DFT results

DFT-r2SCAN gives InPO4 (P3121) (+4.5% shear strain between [1-100] and [11-20]) (remark: doubtful) a hole mass (harmonic mean over directions) of 3.086 m_e.
In the lab, Cd0.5Zn0.5Se (alloy, F-43m) shows a band gap of 2.1 eV (experimental value quoted from Adachi's 2009 compilation). PBE0@PBE gives ordered Cd0.5Zn0.5Se (Cm) a calculated band gap of 2.40 eV.
DFT-PBE predicts that ordered Sn0.125Si0.875 (P-43m) (+1% isotropic strain within the (001) plane) has a density of 2.927 g/cm³, a mean distance to the nearest neighbour of 2.422 Å, a shortest distance from Sn to its first shell of neighbours of 2.556 Å, a longest distance from Sn to its first shell of neighbours of 2.556 Å and a strain normal to the (001) plane of -0.771 %.
DFT-PBEsol gives Zr2WTiO8 (Pm) a volume of 11.8 Å³ per atom.
optB88-vdW gives Pb2HfZrO6 (I4mm) (at 5 GPa) a volume of 14.2 Å³ per atom.
DFT-r2SCAN gives YAlO3 (R3m) (on the lattice of ScAlO3) a hole mass (harmonic mean over directions) of 0.829 m_e.
MACE-MPA-0+D3(BJ) (machine-learned potential) gives ordered Hf0.5Zr0.5S2 (P-3m1) (-3% strain applied along the [1-100] axis) a volume of 21.5 Å³ per atom.
DFT (LDA) gives ordered Ge0.4Si0.6 (C2/m) a calculated band gap of 0.38 eV.
PET-OMat-S (machine-learned potential) predicts that alpha-quartz SiO2 (P3121) (+3% isotropic strain within the (11-20) plane) has an energy relative to the unstrained cell of 7.735 meV/atom and a mean in-plane stress, positive in tension of 3.197 GPa.
DFT-PBE predicts that ordered Ge0.625Si0.375 (P3m1) (remark: without LO-TO splitting) has a highest zone-center phonon of 455 cm⁻¹.
DFT-PBE predicts that MgZnSe2 (R-3m) (+1% uniaxial strain along [0001]) (remark: without LO-TO splitting) has a highest zone-center phonon of 257 cm⁻¹.
DFT (LDA) predicts that In2AlAs2Sb (Imm2) (-2% strain applied along the [001] axis) has a volume of 27.6 Å³ per atom.
DFT-r2SCAN gives WSi3O8 (C2) (remark: doubtful: a missing or small moment may come from starting with too little spin, or none) a calculated band gap of 1.77 eV.
In experiments on unstrained BaTiO3 (P4mm), the electron mass is 6.5 m_e. DFT-PBE predicts that cubic BaTiO3 (+1.2% isotropic strain within the (001) plane) has an electron effective mass of 0.62 electron masses.
PET-OMat-S (machine-learned potential) gives Hf4Ir7Co (C2/m) a shear modulus (Hill average) of 91.86 GPa and a Young's modulus (Hill average) of 244.4 GPa.
DFT-r2SCAN gives a sheet of ordered PtS0.5Se1.5 (biaxial strain ε_∥ = +1.2%) (remark: doubtful) an electron affinity of 4.78 eV.
DFT-PBEsol predicts that NaAgClBr (R3m) has a lowest optical phonon at the zone centre (negative if imaginary) of 73.01 cm⁻¹.
In experiments on PtS2 (P-3m1), the highest zone-centre phonon is 343 cm⁻¹ (film, Raman). rev-vdW-DF2 predicts that 1T-PtS2 (-2.4% isotropic strain within the (0001) plane) (remark: without LO-TO splitting) has a highest zone-center phonon of 336 cm⁻¹.
rev-vdW-DF2 predicts that CaSnCl4 (P4/nmm) has a volume of 25.6 Å³ per atom.
DFT-PBE predicts that Al3NSb2 (I-4m2) has a formation energy of -0.09 eV per atom.
Experiment gives unstrained C (diamond, Fd-3m) a smallest direct gap of 7.4 eV (single crystal, 300 K, type IIa, optical). DFT (LDA) gives C (Fd-3m) (-2% uniaxial strain along [001]) a calculated smallest direct gap of 5.257 eV.
PET-OMAD-S (machine-learned potential) gives Cu4HfS4 (I-42m) a shear modulus (Hill average) of 35.33 GPa, a Young's modulus (Hill average) of 93.07 GPa, an elastic constant C11 of 135.2 GPa, an elastic constant C12 of 56.13 GPa, an elastic constant C13 of 66.47 GPa and an elastic constant C33 of 115.5 GPa.
PET-OMAD-S (machine-learned potential) predicts that ordered CuZnAs0.25P0.75 (P-43m) has a volume of 15.0 Å³ per atom.
DFT-PBEsol gives hcp In (initially HCP) (remark: doubtful) a mean Fermi velocity of 13.58 10⁵ m/s.